Hf2AsI2 in R-3m | DFT (PBE) | volume per atom: 30.6 Å3/atom
Mn2FeOF5 in Pmn21 | r²SCAN+U | volume per atom: 12.3 Å3/atom
Be₂LiRbAs₂ in P3̄m1, trigonal | DFT (r2SCAN) | volume per atom: 19.7 Å3/atom
Ca₃Li₄Si₂N₆ in C2/m, monoclinic | DFT (r2SCAN) | volume per atom: 11.1 Å3/atom
Mn₃RbO₆ in Cmcm, orthorhombic | DFT (r2SCAN) | volume per atom: 14.6 Å3/atom
ThMgNa₂O₄ in P2/m, monoclinic | DFT (r2SCAN) | volume per atom: 13.6 Å3/atom
In₂Zr₁₅Sc₃ in Pm, monoclinic | DFT (r2SCAN) | volume per atom: 23.2 Å3/atom
KTaO3 in C2/m | DFT (r2SCAN) | volume per atom: 15.8 Å3/atom [observed: KTaO3 (Pm-3m): volume = 12.69 Å³/atom (298 K, diffraction)]
ZnBe2N2 in Cm | r²SCANh | volume per atom: 8.2 Å3/atom
NiTm₂Ge₃ in Fmmm, orthorhombic | DFT (PBE) | volume per atom: 19.3 Å3/atom
TcCrLiO₄ in Imm2, orthorhombic | r²SCAN+U | volume per atom: 10.4 Å3/atom
W₆TlBr₉Cl₄ in Imm2, orthorhombic | r²SCAN+rVV10 | volume per atom: 28.0 Å3/atom
BiNaO₂ in C2/c, monoclinic | r²SCAN+rVV10 | volume per atom: 15.1 Å3/atom [observed: volume = 15.60 Å³/atom (diffraction)]
ThPdSn in R3m | DFT (r2SCAN) | volume per atom: 25.1 Å3/atom
Eu2Si4N7 in F-43m | DFT (PBE) | volume per atom: 12.3 Å3/atom
CaEuC₂O₆ in R3̄, rhombohedral | DFT (r2SCAN) | volume per atom: 13.2 Å3/atom
FeCeSi in P4/nmm, tetragonal, NSP calculation | DFT (r2SCAN) | volume per atom: 18.1 Å3/atom
MnRe in Pnma, orthorhombic, NSP calculation | DFT (r2SCAN) | volume per atom: 12.7 Å3/atom
Li17Fe6N12 in I222 | DFT (r2SCAN) | volume per atom: 9.3 Å3/atom
LiCuFe2S4 in P-1 | DFT (r2SCAN) | volume per atom: 19.0 Å3/atom
Ca6PtSn3 in Immm | DFT (r2SCAN) | volume per atom: 29.7 Å3/atom
Y₂LiF₇ in P4/mbm, tetragonal | DFT (PBE) | volume per atom: 16.6 Å3/atom
Pd₃Ca₂B in R3̄m, rhombohedral | DFT (r2SCAN) | volume per atom: 16.6 Å3/atom
CrNa₂KF₆ in Fm3̄m, cubic | r²SCAN+U | volume per atom: 16.1 Å3/atom
PdSr₂H₄ in Pnma, orthorhombic | r²SCANh | volume per atom: 14.4 Å3/atom
MgSO3·5H2O in P1 | DFT (r2SCAN) | volume per atom: 8.5 Å3/atom
Ca₈N₅ in F4̄3m, cubic | DFT (r2SCAN) | volume per atom: 20.4 Å3/atom
D03 GaFe₃ | DFT (PBE) | volume per atom: 11.9 Å3/atom [observed: GaFe3 (Pm-3m): volume = 12.67 Å³/atom (diffraction)]
LuCs₃Cl₆ in Fm3̄m, cubic | r²SCAN0 | volume per atom: 39.3 Å3/atom
HB₂O₂ in I4̄2d, tetragonal | DFT (PBE) | volume per atom: 32.7 Å3/atom
Lu2TeI2 in R-3m | r²SCAN+rVV10 | volume per atom: 31.5 Å3/atom
GaAg₂BS₄ in I4̄, tetragonal | DFT (PBE) | volume per atom: 19.2 Å3/atom